Calculated properties

| compound | symmetry | system | functional | V/N [A^3/atom] | expt. |
|---|---|---|---|---|---|
| tetragonal Hf3SnO8 | #121 | - | mBEEF | 11.1 | - |
| rhombohedral Ga | #166 | - | HSE06 | 22.2 | Ga (Cmcm): volume 18.68 Å³/atom (257 K, diffraction) |
| MgNb2Ni3 | P4/mmm | -0.8% biaxial strain in the (001) plane | HSE06 | 13.7 | - |
| MoRu | Pmma | - | r2SCAN | 14.6 | - |
| orthorhombic Sc6AlN7 | #71 | +1.6% biaxial strain parallel to (001) | HSE12s | 11.1 | - |
| TaPt2 | Cmcm | -1.5% uniaxial strain along [100] | HSE06 | 15.9 | unstrained TaPt2 (Cmcm): volume 15.90 Å³/atom (diffraction) |
| cubic TiSi | #225 | - | r2SCAN | 16.5 | - |
| tetragonal LaVO4 | #141 | - | PET-OMAD-S (machine-learned potential) | 15.5 | LaVO4 (P21/c): volume 13.90 Å³/atom (293 K, diffraction) |
| NaIBr2 | C2/m | - | HSE06 | 38.6 | - |
| tetragonal Ti2TaBi | #123 | - | LDA | 17.8 | - |
| GaAlB2P4 | Amm2 | -2% biaxial strain in the (001) plane | HSE06 | 15.3 | - |
| tetragonal KTlCd2F4Cl2 | #107 | 1 GPa | r2SCAN | 20.5 | - |